Computed values

| Crystal | Space group | System | experiment | Method | Remark | Result |
|---|---|---|---|---|---|---|
| anatase-phase TiO2 with 2 Al substituted for Ti and 1 O atom removed in a cell of 12 formula units | - | one quasi-random cell, stress-free, space group P1, the ideal anatase cell's axes a ≤ b | - | r²SCAN+rVV10 | not checked against measurements | lattice constant a 3.709 Å; lattice constant b 3.825 Å; lattice constant c 9.592 Å; volume per formula unit 34.01 Å³; largest deviation of a cell angle from 90° 0.5 degrees |
| wurtzite-type GaN with indium substituted on 33.3% of the cation sites | - | stress-free, one quasi-random Ga32In16N48 cell | - | DFT (LDA) | not checked against measurements | lattice constant a 3.268 Å; lattice constant c 5.313 Å |
| wurtzite-type GaN with scandium substituted on 33.3% of the cation sites | - | (0001) film at -2% biaxial strain, one quasi-random Ga32Sc16N48 cell | - | r²SCAN+rVV10 | not checked against measurements | lattice constant a 3.233 Å; lattice constant c 5.296 Å |
| layered hexagonal (held flat) GaN with In on 33.3% of the cation sites | - | clamped to the wurtzite phase's (0001) plane at +1% biaxial strain, one quasi-random Ga32In16N48 cell | - | DFT-PBEsol | not checked against measurements | lattice constant a 3.332 Å; lattice constant c 5.174 Å |
| sphalerite-structure GaN:(Mg,Si) with 8.33 at.% Mg and 8.33 at.% Si relative to all cations | - | stress-free, one quasi-random Ga40Mg4Si4N48 cell | - | DFT-PBEsol | not checked against measurements | lattice constant a 4.485 Å |
| wurtzite Zn0.67Mg0.33O with uncompensated vacancies on 4.17% of the O sites | - | stress-free, one quasi-random Zn32Mg16O46 cell | - | DFT-HSE06 | not checked against measurements | lattice constant a 3.240 Å; lattice constant c 5.146 Å |
| layered hexagonal (held flat) GaN with Nd on 33.3% of the cation sites | - | stress-free, one quasi-random Ga32Nd16N48 cell | - | r²SCAN+rVV10 | not checked against measurements | lattice constant a 3.566 Å; lattice constant c 5.147 Å |
| vacancy-compensated Sc-doped Pca2₁ ZrO2, Sc on 6.25% of cation sites and vacancies on 1.56% of O sites | - | (111) film at -1% biaxial strain, one quasi-random Zr30Sc2O63 cell | - | DFT (LDA) | not checked against measurements | lattice constant a 5.177 Å; lattice constant b 4.992 Å; lattice constant c 5.034 Å |
| LiRhGa2 | Fm-3m | - | a = 6 Å (single crystal, 295 K, single-crystal X-ray diffraction) | DFT-r2SCAN | - | lattice constant a 6.0073 Å |
| charge-compensated wurtzite Al0.83Sc0.17N with 2.08% of the cation sites and 2.08% of the N sites vacant | - | stress-free, one quasi-random Al39Sc8N47 cell | - | DFT-PBEsol | - | lattice constant a 3.193 Å; lattice constant c 4.995 Å |
| wurtzite Ga0.75Sc0.25N with Y on 2.08% of the cation sites | - | stress-free, one quasi-random Ga35Sc12YN48 cell | - | r²SCAN+rVV10 | not checked against measurements | lattice constant a 3.280 Å; lattice constant c 5.202 Å |
| wurtzite AlN with substitutional Zn (2.08% of cations) and substitutional O (2.08% of anions) | - | stress-free, one quasi-random Al47ZnN47O cell | - | r²SCAN+rVV10 | not checked against measurements | lattice constant a 3.106 Å; lattice constant c 4.978 Å |
| wurtzite GaN with In on 16.7% of the cation sites | - | (0001) film at -3% biaxial strain, one quasi-random Ga40In8N48 cell | - | r²SCAN+rVV10 | not checked against measurements | lattice constant a 3.139 Å; lattice constant c 5.348 Å |
| rock-salt GaN co-doped with 16.7 at.% Zn and 8.33 at.% Nb (cation basis) | - | stress-free, one quasi-random Ga36Zn8Nb4N48 cell | - | DFT-PBEsol | not checked against measurements | lattice constant a 4.268 Å |
| perovskite SrTiO3 with 2 substitutional Y_Sr and 1 V_Sr in 8 formula units | - | lowest arrangement found, stress-free, space group Pmm2, pseudocubic axes a ≤ b ≤ c | - | DFT (LDA) | not checked against measurements | lattice constant a 3.801 Å; lattice constant b 3.802 Å; lattice constant c 3.910 Å; volume per formula unit 56.49 Å³; mean bond angle at the anions that join octahedra 160.6 degrees |
| 180° domain wall on the (10-10) plane in wurtzite Al0.917Y0.083N | - | the zigzag inversion boundary IDB*, one random arrangement of 216 sites | - | r²SCAN+rVV10 | - | lattice constant a (of a single domain) 3.163 Å; lattice constant c (of a single domain) 5.032 Å |